Formula & Space group & System & Theory & Remark & Result & lab value \\
\hline
Sb4S3Se3 & - & 2D form, strained -1% along both in-plane axes & PBE & doubtful & ionization potential 5.49 eV & - \\
orthorhombic GaInSe2 & I222 & - & r2SCAN & - & lattice parameter a 6.559 angstrom; b-axis length 7.941 angstrom; length of lattice vector c 8.023 angstrom; mass per unit volume 5.444 g/cm^3; average nearest-neighbor distance 2.670 angstrom; shortest Ga–neighbor distance in the first coordination shell 2.438 angstrom & - \\
K2ClF & P4/mmm & - & LDA & - & direction-averaged hole mass m_h (harmonic mean) 1.925 m₀; isotropic shear modulus μ (Hill approximation) 14.29 GPa; E_VRH 36.61 GPa; elastic stiffness coefficient c11 46.42 GPa; elastic stiffness coefficient c12 27.89 GPa & - \\
tetragonal PbBaO3 & I4/mcm & - & r2SCAN & - & lattice parameter a 6.022 angstrom; length of lattice vector c 8.726 angstrom; mass per unit volume 8.240 g/cm^3; average nearest-neighbor distance 2.293 angstrom & PbBaO3 (perovskite, Pm-3m): density 8.3 g/cm³ \\
monoclinic AlInSc5N7 & Cm & under biaxial strain of -0.8% in the (001) plane & revTPSS & - & theoretical direct band gap 1.075 eV & - \\
monoclinic TiZrHf2N4 & P2/m & under biaxial strain of -1% in the (001) plane & PET-OMat-S (machine-learned potential) & - & cell volume per atom 11.2 Å3/atom & - \\
hexagonal LuH2Cl & P6/mmm & in the unit cell of YH2Cl & PBEsol & without LO-TO splitting & maximum zone-center phonon frequency (no LO-TO splitting) 1287 cm⁻¹ & - \\
Hf2CrN3 & P-3m1 & +3% biaxial strain in the (0001) plane & PBE+rVV10L & - & magnetic moment 0.24 μ_B/atom & - \\
SrMnOTe & Cmcm & - & HSEsol & - & magnetic moment 1.06 μ_B/atom & - \\
fluorite-type CoSi2 & Fm-3m & under biaxial strain of -2% in the (001) plane & PW91 & - & cell volume per atom 12.8 Å3/atom & unstrained CoSi2 (Fm-3m): volume 12.87 Å³/atom (diffraction) \\
tetragonal NbTaO4 & P-421m & - & PBEsol & - & E_f -2.67 eV per atom & - \\
KBe2BO3F2 & R32 & - & PBEsol & - & static k value 5.7 & - \\